Calculated properties

AgYS₂O₈ (C2/m), using the AgInS₂O₈ cell parameters / hybrid DFT (HSE06) / calculated smallest direct gap 5.696 eV / median energy of the optical transitions 13.63 eV
WTeO₆ (Cmmm) / PBE0@PBE / calculated smallest direct gap 3.571 eV
PdS₂O₅ (C2/c), -1.2% (010) biaxial strain / r²SCANh / calculated smallest direct gap 1.878 eV
Sr2OTe (P4/nmm), at 4 GPa / DFT (r2SCAN) / calculated smallest direct gap 2.190 eV
Cs2NiTeO6 (P-3m1), at 16 GPa / evGW@r²SCAN / calculated smallest direct gap 5.061 eV
BaAlBO₃F₂ (P6₃/m), 4 GPa / hybrid DFT (HSE06) / calculated smallest direct gap 8.868 eV [experiment: BaAlBO3F2 (P-62c) at ambient pressure: optical gap 7.52 eV (UV absorption edge)]
Cd₄ZnHgSe₅Te (Cm), under uniaxial strain of +3% in the [001] direction, other dimensions fixed / hybrid DFT (HSE06) / calculated smallest direct gap 0.830 eV / energy relative to the unstrained cell 5.162 meV/atom / uniaxial stress, positive in tension 2.072 GPa
Li₂HgGeS₂Se₂ (Fmm2), +1% (001) biaxial strain / GW (G0W0 from HSE06) / calculated smallest direct gap 2.734 eV